Calculated properties

| crystal | symmetry | case | theory | remark | result | experimental value |
|---|---|---|---|---|---|---|
| LaNiO3 | Pm-3m | - | WC | - | near-Fermi-level density of states (DOS, window half-width ≈ 0.2 eV) 0.251 states/eV per atom | - |
| MnIrB2P2 | P1 | at p = 2 GPa | r²SCAN | doubtful: the cells may differ in a second way, such as a distortion that only some of them made, so their differences needn't come from the stated change | near-Fermi-level density of states (DOS, window half-width ≈ 0.2 eV) 0.103 states/eV per atom | - |
| HfZrN2 | C2/m | [001] axis strained uniaxially by -1.5% | BLYP | - | near-Fermi-level density of states (DOS, window half-width ≈ 0.2 eV) 0.269 states/eV per atom | - |
| L10 FePd | P4/mmm | - | GGA-PBEsol | - | near-Fermi-level density of states (DOS, window half-width ≈ 0.2 eV) 0.639 states/eV per atom; ⟨v_F⟩ 4.814 10⁵ m/s; near-E_F spin polarization -56.49 %; largest on-site spin moment 2.886 μ_B | ordered moment 3.01 μB (for Fe, extrapolated from room temperature to 0 K, by neutron diffraction) |
| Ge3C | P-4m2 | - | optB86b-vdW | - | near-Fermi-level density of states (DOS, window half-width ≈ 0.2 eV) 0.122 states/eV per atom | - |
| MoReS4 | - | sheet | WC | - | near-Fermi-level density of states (DOS, window half-width ≈ 0.2 eV) 0.606 states/eV per atom | - |
| MoSnS4 | P-4m2 | - | DFT-LDA | - | near-Fermi-level density of states (DOS, window half-width ≈ 0.2 eV) 0.802 states/eV per atom | - |
| NiFe | Pm-3m | lattice fixed to that of NiZn | GGA-PBEsol | - | near-Fermi-level density of states (DOS, window half-width ≈ 0.2 eV) 1.622 states/eV per atom; ⟨v_F⟩ 2.629 10⁵ m/s; near-E_F spin polarization -78.86 %; largest on-site spin moment 2.761 μ_B | unstrained Fe0.5Ni0.5 (alloy, Fm-3m): ordered moment 2.6 μB (for Fe, neutron diffraction and magnetometry) |